Computed values

Calculations on a neutral O interstitial defect in ordered Sb2Se1.5Te1.5 [P1] (30-atom cell, from the pure elements) with SevenNet-l3i5 (machine-learned potential) yield a ΔE_f of -0.97 eV.
Calculations on the (010) facet of Pb2Si [Imm2] (6.9 Å film) with DFT-LDA (remark: doubtful: the cells may differ in a second way, such as a distortion that only some of them made, so their differences needn't come from the stated change) yield a work function Φ of 3.95 eV.
Calculations on the (010) facet of ordered Ga0.25Al0.75N [Cm] (7.8 Å film) with GGA-PBE yield an ionization potential of 5.68 eV.
Calculations on Al4AsP3 [P-43m] with GGA-PBEsol yield a CBM effective mass of 0.29 m0.
Calculations on N at the C position (site 1 of 5) in SiC [P3m1] (1 in 20) with GGA-PBE yield a calculated largest energy gap near the Fermi level of 1.460 eV and a calculated energy separation between the highest filled and lowest empty states of 0.000 eV. As measured, undoped SiC (α, P63mc) has a band gap of 3.0 eV (300 K).
Calculations on the (10-10) surface of wurtzite AlP [P63mc] (6.7 Å film) with r2SCAN+D4 yield a specific surface energy of 1.00 J m-2.
With PBEsol+D3(BJ), we obtain for the (110) facet of rutile GeO2 [P42/mnm] (15.7 Å film) a calculated bandgap of 1.29 eV. In the lab, bulk GeO2 (rutile, P42/mnm) shows a band gap of 4.68 eV (10 K, optical absorption).
With GGA-PBEsol, we obtain for the (11-20) facet of CoAg [R-3m] (9.3 Å film) a magnetic moment per atom of 0.86 μ_B/atom.
With optB88-vdW, we obtain for the (100) surface of MoGeSi [Cmmm] (9.3 Å film) a near-Fermi-level density of states (DOS, window half-width ≈ 0.2 eV) of 0.562 states/eV per atom.
With r²SCAN, we obtain for Ca2SnGe [Amm2] a formation energy of -0.73 eV/atom.
With revPBE+SOC, we obtain for TaW3CN3 [P3m1] (remark: doubtful: it includes the strain energy of another functional's geometry) a formation energy of -0.20 eV/atom.
With GGA-PBE, we obtain for Sn at the In position (site 1 of 3) in ScIn3O6 [R3] (1 in 9) a lattice parameter along the a axis of 5.542 angstrom, a lattice constant c of 14.73 angstrom, an average distance from the dopant site to its 6 nearest neighbors of 2.145 angstrom and a ΔV_atom/V_atom of 0.792 %.
Calculations on NbVO4 [F222] with SCAN yield a calculated bandgap of 0.00 eV.
With GGA-PBEsol, we obtain for In substituting for Sn (next to 1 Si and 3 Sn) in Sn2GeSi [P3m1] (25% In) a calculated energy separation between the highest filled and lowest empty states of 0.000 eV.
Calculations on Sr at the Ba position in BaB6 [Pm-3m] (1 in 4) with r²SCAN yield a ΔE_sub of -0.09 eV.
Calculations on a 2D form of TiPt2S2Se4 [Cm] (2 layers) with GGA-PBE (remark: doubtful) yield an electron affinity (EA) of 5.20 eV.
With GGA-PBEsol, we obtain for the (11-20) facet of 2H-GaP (7.6 Å film) an ionization potential of 5.47 eV. In the lab, GaP (F-43m) shows an ionisation energy of 5.86 eV.
With PBE+D3, we obtain for the (100) facet of AgO4I [I-42m] (10.4 Å film) a calculated E_g (direct) of 0.619 eV.
With PET-OMat-S (machine-learned potential), we obtain for the (001) facet of B27-TiB (4.5 Å film) a specific surface energy of 2.77 J m-2.
Calculations on CdZnCl2Br2 [Cm] with DFT-LDA (remark: without LO-TO splitting) yield a highest Γ-point phonon frequency of 239 cm-1.
With PW91, we obtain for the (001) facet of CoFe [Cmme] (7.9 Å film) (remark: doubtful: it includes the strain energy of another functional's geometry) a specific surface energy of 2.49 J m-2.
With PET-MAD-S 1.6 (machine-learned potential), we obtain for Cu2TlSe2 [I4/mmm] an average volume per atom of 21.2 Å³/atom.
Calculations on HfSiC2 [R3m] with GGA-PBEsol yield an average volume per atom of 13.0 Å³/atom.
Calculations on Co2AlFe [P4/mmm] with GGA-PBE yield a density of 7.195 g cm⁻³, an avg. NN distance r_NN of 2.469 angstrom, an avg. distance from Fe to its 8 NNs of 2.469 angstrom and an avg. distance from Al to its 8 NNs of 2.469 angstrom.
With WC, we obtain for the (001) facet of ZnSnO3 [C2/m] (15.3 Å film) (remark: doubtful: it includes the strain energy of another functional's geometry) a specific surface energy of 0.96 J m-2.
Calculations on a 2D form of InSbTe3 [R3m] (3 layers) with PBE+D3(BJ) yield a cleavage energy E_cl of 0.49 J m-2.
With GGA-PBE, we obtain for Ga2CO [P3m1] (remark: without LO-TO splitting) a highest Γ-point phonon frequency of 632 cm-1.
Calculations on Ti2TaNbNi4Al8 [Fmm2] with SevenNet-l3i5 (machine-learned potential) yield a Hill shear modulus of 27.89 GPa, a modulus of elasticity (Hill average) of 77.60 GPa, a highest phonon frequency at q = 0 for the cell used in the calculation of 383.6 cm-1 and an energy relative to the composition-weighted average of TiTaNi2Al4 and TiNbNi2Al4 in their Pmm2 forms of -0.988 meV atom⁻¹.
With MS2, we obtain for Mn at the Ni position in YNi2B2C [I4/mmm] (25% Mn) a near-Fermi-level density of states (DOS, window half-width ≈ 0.4 eV) of 0.372 states/eV per atom, a spin polarisation in the vicinity of the Fermi level of -24.88 %, a total spin magnetic moment of the cell of 1.472 μ_B and a largest local magnetic moment (spin contribution) of 1.789 μ_B.
With r²SCAN, we obtain for S at the Cl position in matlockite-type BaFCl (1 in 8) a lattice parameter along the a axis of 4.402 angstrom, a lattice constant c of 7.264 angstrom, an average distance from the dopant site to its 9 nearest neighbors of 3.290 angstrom and a ΔV_atom/V_atom of 0.606 %.
With DFT-LDA, we obtain for the (001) facet of LiGaO2 [P41212] (9.6 Å film) a calculated bandgap of 2.61 eV. In the lab, LiGaO2 (Pna21) shows an optical gap of 5.6 eV (at an unstated temperature, on a sample made by ion exchange).
Calculations on LiGeSi [R3m] with r2SCAN+D3(BJ)-ATM yield a near-Fermi-level density of states (DOS, window half-width ≈ 0.2 eV) of 0.271 states/eV per atom and a ⟨v_F⟩ of 7.874 10⁵ m/s.